Calculated properties

[PBE+D3(BJ)] Zr2SnPtS8 (#12): crystal density = 4.935 g/cm³, average nearest-neighbor distance ⟨d_NN⟩ = 2.470 Å, a = 11.34 Å, cell parameter along the b axis = 7.229 Å, c-axis length = 8.226 Å, cell angle beta (conventional cell) = 131.3 °
[LDA] rock-salt NbC (Fm-3m), neutral N interstitial, 54-atom cell: DOS within ~0.4 eV of E_F = 0.355 states/eV per atom
[PBE] MoRu (11-20) (#187), d_slab = 5.5 Å: DOS within ~0.2 eV of E_F = 1.189 states/eV per atom
[PBEsol] Y3Sc2InN6 (#8): volume per atom = 13.0 A^3/atom
[PBE] ordered Si0.75Ge0.25 (#115): crystal density = 3.061 g/cm³, average nearest-neighbor distance ⟨d_NN⟩ = 2.390 Å, average distance from Ge to its 4 nearest neighbors = 2.420 Å, average distance from Si to its 4 nearest neighbors = 2.393 Å
[r2SCAN+rVV10] InGaTe2 (Pm), sheet, 1 layer: IP = 5.65 eV
[PBE] NiAgIn3 (11-20) (#156), d_slab = 7.0 Å: average nearest-neighbor distance ⟨d_NN⟩ = 2.715 Å, slab thickness d between the centres of the outermost atoms = 5.348 Å, shortest interatomic distance = 2.617 Å
[r2SCAN+rVV10] SnCSi (11-20) (#156), d_slab = 3.6 Å: IP = 5.30 eV
[PBE] BaYbPBr (11-20) (#160), d_slab = 6.7 Å (remark: 4f levels left out): conduction band minimum below the vacuum level = 2.43 eV
[PBEsol] ordered Ta0.5Nb0.5C (#166), point defect W(Nb), 1/7 substitution: DOS within ~0.4 eV of E_F = 0.345 states/eV per atom
[SevenNet-l3i5 (machine-learned potential)] SnPbSeTe (#119) (remark: doubtful: the cell and its end members may not have kept one structure): E_mix (ref. Pb2SeTe and Sn2SeTe, both P4/mmm) = 2.450 meV per atom
[PBEsol] FeTeSe (100) (#31), d_slab = 5.6 Å (remark: doubtful): surface formation energy = 1.22 J m-2
[PBE] YCd2 (#191): volume per atom = 24.8 A^3/atom [measured: YCd2 (P-3m1): volume 24.09 Å³/atom (diffraction)]
[r2SCAN+SOC] InTe (001) (#225), d_slab = 18.9 Å: DOS within ~0.2 eV of E_F = 0.434 states/eV per atom
[LDA] ordered In0.5Ga0.5N (#123) (remark: doubtful): DOS within ~0.4 eV of E_F = 0.099 states/eV per atom
[rev-vdW-DF2] SnSi2CGe2 (100) (#44), d_slab = 3.8 Å: IP = 5.08 eV
[HSE06] α-Si3N4, neutral point defect V(N) (site 4 of 4), 28-site supercell: theoretical largest E_g near the Fermi energy = 3.460 eV, theoretical HOMO-LUMO gap = 0.000 eV, total spin magnetic moment of the cell = 1 Bohr magnetons, maximum atom-resolved spin moment = 0.116 Bohr magnetons [measured: undoped Si3N4 (P31c): optical gap 5.6 eV (powder, diffuse reflectance edge)]
[PBEsol] PdTe (#84), neutral point defect Pd(i), 32-site supercell: maximum host-atom displacement = 1.346 Å
[PBEsol] Mg4ZnCd2O7 (#8): electron band mass = 0.24 m_0
[PBEsol] Pt2Al3 (0001) (#164), d_slab = 5.2 Å (remark: doubtful: it includes the strain energy of another functional's geometry): surface formation energy = 1.59 J m-2
[PBEsol] CdMg2ZnO4 (#38) (remark: doubtful): direction-averaged hole mass m_h (harmonic mean) = 2.451 m_0
[PBEsol] C (Fd-3m), (111) surface, 8.2 Å film, hydrogen-capped: conduction band minimum below the vacuum level = 0.85 eV
[MACE-MPA-0+D3(BJ) (machine-learned potential)] InGaAl2O6 (#8): incompressibility = 156 GPa
[PBE+D3(BJ)] FeNbTe3 (#11), freestanding sheet, 2-layer-thick film: average nearest-neighbor distance ⟨d_NN⟩ = 2.657 Å, distance between the outermost atomic planes = 11.38 Å, average layer-to-layer distance = 6.858 Å
[LDA] ordered ZrS1.5Se0.5 (#156), neutral point defect Se(S) (site 3 of 3), 54-site supercell, all Δμ = 0 relative to the elemental phases (remark: doubtful: it includes the strain energy of another functional's geometry): ΔE_f = 0.61 eV
[PBE+D4] K2NaSbS4 (I-42m): electron band mass = 0.94 m_0
[MACE-MPA-0 (machine-learned potential)] Zr2TiSi3O12 (#3): G_Hill = 19.97 GPa, Young's modulus (Voigt–Reuss–Hill average) = 53.46 GPa, highest phonon frequency at q = 0 for the cell used in the calculation = 982.4 cm-1, E_mix (ref. TiSiO4 and ZrSiO4, both P2) = -13.32 meV per atom, Poisson's ratio (Hill) = 0.339, longitudinal sound velocity v_l (polycrystalline) = 5.338 km s⁻¹
[PBE] χ-WCo3 (0001), d_slab = 8.1 Å: DOS within ~0.2 eV of E_F = 0.950 states/eV per atom, spin polarisation near the Fermi level = -48.67 %, maximum atom-resolved spin moment = 0.624 Bohr magnetons
[PBE+D3] GaN, (10-10)-oriented film, approximately 14 Å thick, with In on the outermost Ga sites: conduction band minimum below the vacuum level = 3.94 eV
[r2SCAN+D3(BJ)] WMo3S8 (Pmm2): a = 3.169 Å, cell parameter along the b axis = 12.34 Å, c-axis length = 5.491 Å
[PBE] Ta2O5 (Pmmn), (010) surface, 13.0 Å film (remark: doubtful: it includes the strain energy of another functional's geometry): surface formation energy = 0.55 J m-2
[r2SCAN] ferroelectric LiNbO3 (11-20), d_slab = 10.3 Å: conduction band minimum below the vacuum level = 3.71 eV [measured: LiNbO3 (R3c): electron affinity 1.5 eV]